Computed values

| compound | space group | case | functional | remark | result | experiment |
|---|---|---|---|---|---|---|
| γ-Ge3N4 | Fd-3m | - | PBEsol+D3(BJ) | - | calculated largest spacing between adjacent energy levels near the Fermi level 2.124 eV; calculated E_gap (HOMO-LUMO) 2.124 eV | - |
| monoclinic cadmium tin zinc oxide CdSn3Zn2O6 | Pm | - | HSE06+D3(BJ) | - | calculated largest spacing between adjacent energy levels near the Fermi level 0.615 eV; calculated E_gap (HOMO-LUMO) 0.615 eV | - |
| triclinic GaSeS | P1 | - | PBEsol | - | calculated largest spacing between adjacent energy levels near the Fermi level 0.769 eV; calculated E_gap (HOMO-LUMO) 0.769 eV | - |
| rhombohedral magnesium zinc oxide MgZn6O7 | R3m | - | DD-PBE0 | - | calculated largest spacing between adjacent energy levels near the Fermi level 3.202 eV; calculated E_gap (HOMO-LUMO) 3.202 eV | - |
| monoclinic Sc4N2Se3 | C2/m | - | HISS | - | calculated largest spacing between adjacent energy levels near the Fermi level 2.689 eV; calculated E_gap (HOMO-LUMO) 2.689 eV | - |
| orthorhombic Zn8S4Se3Te | Pmm2 | neutral missing selenium atom (site 1 of 2), calculated in a cell of 32 atoms | HSE06 | - | calculated largest spacing between adjacent energy levels near the Fermi level 1.970 eV; calculated E_gap (HOMO-LUMO) 1.970 eV | - |
| orthorhombic ZnSiN2 | - | substitutional platinum on the zinc site, 1/8 substitution | DD-RSH-CAM | - | calculated largest spacing between adjacent energy levels near the Fermi level 2.927 eV; calculated E_gap (HOMO-LUMO) 2.927 eV; net μ_spin per cell 2 μ_B; largest atomic spin magnetic moment 1.102 μ_B | - |
| trigonal sodium chromium selenide NaCrSe2 | P-3m1 | neutral missing sodium atom, calculated in a cell of 36 atoms | r2SCAN | - | calculated largest spacing between adjacent energy levels near the Fermi level 1.034 eV; calculated E_gap (HOMO-LUMO) 0.000 eV | - |
| orthorhombic InAl3P3As | Pmm2 | neutral phosphorus-on-indium antisite, calculated in a cell of 32 atoms | evGW@r2SCAN | - | calculated largest spacing between adjacent energy levels near the Fermi level 0.719 eV | - |
| tetragonal vanadium molybdenum oxide VMoO5 | P4/n | substitutional fluorine on the oxygen site (1-fold site), 5% F doping | HSE06+D3 | - | calculated largest spacing between adjacent energy levels near the Fermi level 2.414 eV; calculated E_gap (HOMO-LUMO) 2.414 eV; net μ_spin per cell 5 μ_B; largest atomic spin magnetic moment 1.816 μ_B | undoped VMoO5 (P4/n): optical gap = 0.9 eV (direct allowed extrapolation, lower of two edges, photoacoustic spectroscopy) |
| cristobalite-type PNO | I212121 | neutral missing nitrogen atom, calculated in a cell of 48 atoms | GAM | - | calculated largest spacing between adjacent energy levels near the Fermi level 2.223 eV; calculated E_gap (HOMO-LUMO) 0.869 eV | - |
| gunningite (H2ZnSO5) | - | - | HSE06 | - | calculated largest spacing between adjacent energy levels near the Fermi level 6.623 eV; calculated E_gap (HOMO-LUMO) 6.623 eV | - |
| tetragonal Zr3GeO8 | I-42m | substitutional magnesium on the zirconium site (8-fold site), 1/6 substitution | HSE06 | - | calculated largest spacing between adjacent energy levels near the Fermi level 4.783 eV; calculated E_gap (HOMO-LUMO) 0.000 eV; net μ_spin per cell 2 μ_B; largest atomic spin magnetic moment 0.297 μ_B | - |
| monoclinic strontium vanadium oxide Sr2V2O7 | C2/m | - | r2SCAN+rVV10 | - | calculated largest spacing between adjacent energy levels near the Fermi level 3.698 eV; calculated E_gap (HOMO-LUMO) 3.698 eV | Sr2V2O7 (P-1): band gap = 2.97 eV (powder, UV-visible absorption edge) |
| tetragonal beryllium indium aluminum selenide BeInAlSe4 | I-4 | neutral missing beryllium atom, calculated in a cell of 56 atoms | HSE06 | - | calculated largest spacing between adjacent energy levels near the Fermi level 1.517 eV; calculated E_gap (HOMO-LUMO) 1.517 eV | - |
| trigonal sodium lithium actinium phosphide NaLi2AcP2 | P-3m1 | neutral missing lithium atom, calculated in a cell of 54 atoms | rev-vdW-DF2 | - | calculated largest spacing between adjacent energy levels near the Fermi level 0.973 eV; calculated E_gap (HOMO-LUMO) 0.000 eV | - |
| monoclinic cadmium mercury selenide Cd3Hg2Se5 | Cm | - | HSE06 | - | calculated largest spacing between adjacent energy levels near the Fermi level 0.779 eV; calculated E_gap (HOMO-LUMO) 0.779 eV | - |
| orthorhombic CuPbAsS3 | Pmn21 | neutral hydrogen interstitial defect, calculated in a cell of 24 atoms | HSE06 | doubtful: a hybrid seldom loses a moment, so this one has probably kept a false state from its start | calculated largest spacing between adjacent energy levels near the Fermi level 0.690 eV; calculated E_gap (HOMO-LUMO) 0.000 eV; net μ_spin per cell 0.000 μ_B; largest atomic spin magnetic moment 0.000 μ_B | undoped CuPbAsS3 (Pmn21): band gap = 1.33 eV (295 K) |
| monoclinic Cd8S4SeTe3 | Pm | substitutional oxygen on the sulfur site (site 2 of 4), 1/8 substitution | HSE06 | - | calculated largest spacing between adjacent energy levels near the Fermi level 0.641 eV; calculated E_gap (HOMO-LUMO) 0.641 eV | - |
| cubic MgO2 | - | substitutional boron on the oxygen site, 1/32 substitution | HSE06 | doubtful: the run may have ended in a false, metastable or unconverged electronic or spin state | calculated largest spacing between adjacent energy levels near the Fermi level 3.372 eV; calculated E_gap (HOMO-LUMO) 0.000 eV; largest atomic spin magnetic moment 0.137 μ_B | MgO2 (Pa-3): optical gap = 4.41 eV (nanostructure, UV-Vis absorption) |
| monoclinic CdZnGeO4 | Cm | neutral missing oxygen atom (site 2 of 8), calculated in a cell of 28 atoms | DD-PBE0 | - | calculated largest spacing between adjacent energy levels near the Fermi level 3.020 eV; calculated E_gap (HOMO-LUMO) 3.020 eV | - |
| monoclinic Cd3Ga2GeO8 | Cm | neutral missing cadmium atom (site 3 of 3), calculated in a cell of 28 atoms | HSE06 | - | calculated largest spacing between adjacent energy levels near the Fermi level 0.775 eV; calculated E_gap (HOMO-LUMO) 0.742 eV; net μ_spin per cell 2 μ_B; largest atomic spin magnetic moment 0.675 μ_B | - |
| wolframite-type InVO4 | - | substitutional zirconium on the vanadium site, 1/4 substitution | HSE06 | - | calculated largest spacing between adjacent energy levels near the Fermi level 1.897 eV; calculated E_gap (HOMO-LUMO) 1.897 eV; net μ_spin per cell 1 μ_B; largest atomic spin magnetic moment 0.481 μ_B | - |
| In5Ga3Se5S3 | P3m1 | - | HISS | - | calculated largest spacing between adjacent energy levels near the Fermi level 1.719 eV; calculated E_gap (HOMO-LUMO) 1.719 eV | - |
| Ga2Al4N3P3 | Cm | - | HISS | - | calculated largest spacing between adjacent energy levels near the Fermi level 1.547 eV; calculated E_gap (HOMO-LUMO) 1.547 eV | - |
| triclinic lead tin zinc sulfide PbSn2ZnS4 | P1 | substitutional gallium on the zinc site, 1/4 substitution | rev-vdW-DF2 | - | calculated largest spacing between adjacent energy levels near the Fermi level 0.956 eV; calculated E_gap (HOMO-LUMO) 0.000 eV | - |
| orthorhombic Ga6P4SbAs | C222 | neutral arsenic-on-phosphorus antisite (site 2 of 2), calculated in a cell of 48 atoms | GW (G0W0 from r2SCAN) | - | calculated largest spacing between adjacent energy levels near the Fermi level 1.461 eV; calculated E_gap (HOMO-LUMO) 1.461 eV | - |
| rhombohedral gallium aluminum arsenide Ga5Al3As8 | R3m | substitutional silicon on the aluminum site (site 2 of 3), 1/9 substitution | TM | - | calculated largest spacing between adjacent energy levels near the Fermi level 0.966 eV; calculated E_gap (HOMO-LUMO) 0.000 eV | - |
| tetragonal Sr3SiO5 | P4/ncc | substitutional antimony on the silicon site, 1/4 substitution | HSE06 | doubtful | calculated largest spacing between adjacent energy levels near the Fermi level 1.857 eV | - |
| monoclinic lithium titanium oxide Li4Ti5O12 | C2/c | substitutional gallium on the titanium site (site 1 of 3), 1/10 substitution | DD-r2SCANH | doubtful | calculated largest spacing between adjacent energy levels near the Fermi level 3.428 eV | Li4Ti5O12 (alloy, Fd-3m): band gap = 3.14 eV (film, 295 K, spectroscopic ellipsometry) |
| In3Ga3Se5Te | P3m1 | Cd substituting for In (site 3 of 3), 1 in 9 | HSE06+D3(BJ) | - | calculated largest spacing between adjacent energy levels near the Fermi level 0.715 eV; calculated E_gap (HOMO-LUMO) 0.000 eV | - |
| monoclinic CaGe3S4 | Pm | substitutional scandium on the calcium site, 1/4 substitution | WC | - | calculated largest spacing between adjacent energy levels near the Fermi level 0.684 eV; calculated E_gap (HOMO-LUMO) 0.000 eV | - |